Computed values

GGA-PBEsol predicts that GaNaSbH [P3m1] has an average volume per atom of 21 Å³ per atom.

HSE gives MgCN₂ [R3̄m] (-0.5% biaxial strain in the (11-20) plane) an average volume per atom of 11 Å³ per atom.

GGA-PBEsol predicts that MoPtCu [P-6m2] has an average volume per atom of 14 Å³ per atom.

GGA-PBEsol gives Ti₃NbSb₂P₂ [P3m1] (+3% uniaxial strain along [0001]) an average volume per atom of 18 Å³ per atom.

r²SCAN predicts that RhScLiP [F4̄3m] has an average volume per atom of 14 Å³ per atom.

DFT-LDA gives ScGaAg₂S₄ [I4̄] an average volume per atom of 21 Å³ per atom.

HSE predicts that Zr6In2N [Fm-3m] has an average volume per atom of 20 Å³ per atom.

rev-vdW-DF2 gives InTa₃ [P4/mmm] (+1.2% biaxial strain in the (100) plane) an average volume per atom of 19 Å³ per atom.

r²SCAN predicts that Cd₃NiO₄ [Pmmm] has an average volume per atom of 12 Å³ per atom.

GGA-PBEsol gives Ru (+1.5% uniaxial strain along [11-20]) an average volume per atom of 13 Å³ per atom. In the lab, unstrained Ru (P63/mmc) shows a volume of 13.57 Å³/atom (diffraction).

r²SCAN50 predicts that Pb2HfTiSe6 [P-1] has an average volume per atom of 28 Å³ per atom.

PET-OMat-S (machine-learned potential) gives wurtzite MgSe [P63mc] (+1.5% biaxial strain in the (11-20) plane) an average volume per atom of 27 Å³ per atom.